According to PBEsol, NaBaF3 (Pm-3m) has a hole mass (harmonic mean over directions) of 1.993 m_e, a shear modulus (Hill average) of 32.39 GPa, a Young's modulus (Hill average) of 82.85 GPa, an elastic constant C11 of 147.1 GPa and an elastic constant C12 of 20.10 GPa.
According to PBE, La2YLuO6 (Pm) (remark: doubtful) has a hole mass (harmonic mean over directions) of 7.537 m_e.
At the LDA level, SnSb2O6 (R3) (+0.5% uniaxial strain along [11-20]) (remark: doubtful) shows a hole mass (harmonic mean over directions) of 2.328 m_e.
According to PBE, BaPbZr2O6 (Pmm2) (+1.5% equibiaxial strain in (100)) (remark: doubtful) has a hole mass (harmonic mean over directions) of 1.610 m_e.
According to PBE, SiO2 (C2/c) (+1.6% equibiaxial strain in (010)) (remark: doubtful) has a hole mass (harmonic mean over directions) of 2.359 m_e.
At the LDA level, ordered Sc0.8Ga0.2N (R3m) shows a hole mass (harmonic mean over directions) of 2.156 m_e.
At the PBE level, Sn2GeSiO8 (Pmmm) (+1% equibiaxial strain in (100)) shows a hole mass (harmonic mean over directions) of 1.673 m_e, an energy relative to the unstrained cell of 1.654 meV/atom and a mean in-plane stress, positive in tension of 2.740 GPa.
At the r2SCAN+D4 level, Al4TeSeS2 (P3m1) shows a hole mass (harmonic mean over directions) of 0.309 m_e.
According to PW91, ZrTiPd2Sn2 (P-4m2) has a hole mass (harmonic mean over directions) of 0.761 m_e.
According to PBE+D3(BJ), BiSe2 (C2/m) has a hole mass (harmonic mean over directions) of 0.217 m_e.
At the PBEsol level, BaSrTi2O6 (Amm2) (remark: doubtful) shows a hole mass (harmonic mean over directions) of 1.141 m_e.
At the LAK level, ordered Hf0.75Zr0.25O2 (P2/m) (external pressure of 3 GPa) shows a hole mass (harmonic mean over directions) of 1.952 m_e.
According to AM05, Ba2CaTi3O9 (Cmmm) ([001], [100] shear strain component = +2.4%) has a hole mass (harmonic mean over directions) of 1.144 m_e.
According to r2SCAN, Ba2ZrPbO6 (P4/mmm) (remark: doubtful) has a hole mass (harmonic mean over directions) of 0.599 m_e.
According to PBEsol, ordered Mg0.5Zn0.5Se (Fd-3m) has a hole mass (harmonic mean over directions) of 0.527 m_e and an energy relative to the R-3m order of -0.012 meV/atom.
At the PW91 level, Sc2InGaS6 (P-3m1) shows a hole mass (harmonic mean over directions) of 0.164 m_e.
At the MS2 level, GaAl7As4Sb4 (Cm) (-1.5% biaxial strain in the (100) plane) shows a hole mass (harmonic mean over directions) of 0.263 m_e.
At the r2SCAN level, ordered Ga0.125Al0.875P (Pm) shows a hole mass (harmonic mean over directions) of 0.439 m_e.
At the PBE level, Rb3As5O9 (P31m) (using the Cs3As5O9 cell parameters) (remark: doubtful) shows a hole mass (harmonic mean over directions) of 2.211 m_e.
According to LDA, B4N3As (P-6m2) (using the B4N3P cell parameters) has a hole mass (harmonic mean over directions) of 0.095 m_e.
At the PBEsol level, Rb2MgZnF6 (P4/mmm) (remark: doubtful) shows a hole mass (harmonic mean over directions) of 1.171 m_e.
At the PBEsol level, ScPbSe2I (I-4m2) shows a hole mass (harmonic mean over directions) of 2.277 m_e.
At the PBE level, CaZnAsI (R3m) shows a hole mass (harmonic mean over directions) of 0.192 m_e, a shear modulus (Hill average) of 9.25 GPa and a Young's modulus (Hill average) of 24.08 GPa.
According to PBE, Pb2ZrSnO6 (P4mm) (-3.6% uniaxial strain along [001]) (remark: doubtful) has a hole mass (harmonic mean over directions) of 0.675 m_e.
At the r2SCAN level, Cs4MnNi3F12 (R-3m) (remark: doubtful) shows a hole mass (harmonic mean over directions) of 4.441 m_e.
At the PBE+D3(BJ) level, MgCdZn2O4 (Cm) shows a hole mass (harmonic mean over directions) of 0.499 m_e.
According to LDA, calomel (HgCl) has a hole mass (harmonic mean over directions) of 0.726 m_e, a shear modulus (Hill average) of 8.91 GPa, a Young's modulus (Hill average) of 24.47 GPa, an elastic constant C11 of 30.87 GPa and an elastic constant C12 of 28.56 GPa. When it is measured, the shear modulus is 6.87 GPa (tetragonal, 298 K, Hill average of single-crystal constants, pulse ultrasonic elastic constants), the C11 is 18.9 GPa and the C12 is 17.2 GPa (calomel, single crystal, 293 K).
According to r2SCAN, a sheet of W2Se3S (+1.2% biaxial strain in its plane) (remark: doubtful) has a hole mass (harmonic mean over directions) of 2.371 m_e.
According to r2SCAN+D4, Cs2Tl2Br3Cl3 (Fmm2) (-1.6% strain applied along the [010] axis) has a hole mass (harmonic mean over directions) of 0.481 m_e.
At the PBE level, MgZnTi2O6 (Cm) shows a hole mass (harmonic mean over directions) of 1.443 m_e.
At the r2SCAN+rVV10 level, WO2Cl2 (Pmc21) (-3% strain applied along the [100] axis) (remark: doubtful) shows a hole mass (harmonic mean over directions) of 1.559 m_e.
At the r2SCAN+D3(BJ) level, Ga6P2As3Sb (Cm) shows a hole mass (harmonic mean over directions) of 0.157 m_e.